Calculated properties

DFT (LDA) predicts that WVSTe₃ [No. 156] (spins ferromagnetic) has a D(E) averaged from about 0.4 eV below to about 0.4 eV above EF of 0.465 states/eV per atom, a spin polarization ratio near the Fermi energy of -8.64 % and a maximum spin magnetic moment on a single atom of 0.580 Bohr magnetons.
hybrid DFT (HSE06) predicts that Ge₃Sb₂Se₃Te₃ [No. 160] has a D(E) averaged from about 0.4 eV below to about 0.4 eV above EF of 0.156 states/eV per atom.
HSEsol predicts that Zr₂Ni₁₂Si₇ [No. 147] (-2.4% biaxial strain in the (11-20) plane) has a D(E) averaged from about 0.4 eV below to about 0.4 eV above EF of 0.346 states/eV per atom.
DFT-PBEsol gives ordered NiAl₀.₅In₀.₅ [No. 51] (+2.4% shear strain between [010] and [100]) a D(E) averaged from about 0.4 eV below to about 0.4 eV above EF of 0.471 states/eV per atom, a total energy per atom referenced to zero strain of 1.383 meV per atom and a shear stress of 1.233 GPa.
rev-vdW-DF2 gives GeZnO₂ [No. 99] a D(E) averaged from about 0.4 eV below to about 0.4 eV above EF of 0.116 states/eV per atom.
DFT-PBEsol gives EuHg2 [P6/mmm] a D(E) averaged from about 0.4 eV below to about 0.4 eV above EF of 2.094 states/eV per atom, a spin polarization ratio near the Fermi energy of 74.89 %, a Hill shear modulus of 20.16 GPa, an isotropic Young's modulus in the Voigt–Reuss–Hill (VRH) scheme of 52.93 GPa, a maximum spin magnetic moment on a single atom of 6.851 Bohr magnetons and a Poisson's ratio (Hill) of 0.313.
DFT-PBEsol predicts that TaMnIr₂ [No. 47] (+1.5% biaxial strain in the (001) plane, other dimensions held) (remark: not the ground state) has a D(E) averaged from about 0.4 eV below to about 0.4 eV above EF of 0.832 states/eV per atom, a maximum spin magnetic moment on a single atom of 2.162 Bohr magnetons, a total energy per atom referenced to zero strain of 12.99 meV per atom and an average in-plane stress (tensile positive) of 9.501 GPa.
rev-vdW-DF2 predicts that Ge₂Te₃ [No. 62] has a D(E) averaged from about 0.4 eV below to about 0.4 eV above EF of 0.194 states/eV per atom.
rSCAN predicts that FePbGe [No. 127] has a D(E) averaged from about 0.4 eV below to about 0.4 eV above EF of 0.570 states/eV per atom, a spin polarization ratio near the Fermi energy of -30.93 % and a maximum spin magnetic moment on a single atom of 2.733 Bohr magnetons.
DFT (r2SCAN) predicts that TiVNi₂Si₄ [No. 123] (P4/mmm order with 33% unlike pairs) has a D(E) averaged from about 0.4 eV below to about 0.4 eV above EF of 0.504 states/eV per atom, a spin polarization ratio near the Fermi energy of 11.23 % and a maximum spin magnetic moment on a single atom of 1.008 Bohr magnetons.
BEEF-vdW gives tetragonal spinel ZnV₂O₄ (at 6 GPa) a D(E) averaged from about 0.4 eV below to about 0.4 eV above EF of 0.567 states/eV per atom and a maximum spin magnetic moment on a single atom of 1.591 Bohr magnetons. Experimentally, ZnV2O4 (I41/amd) at ambient pressure has an ordered moment of 0.65 μB (for V, 1.8 K, neutron powder diffraction).
DFT (r2SCAN) predicts that Sr₂VNbO₆ [No. 12] (no spin) has a D(E) averaged from about 0.4 eV below to about 0.4 eV above EF of 0.371 states/eV per atom.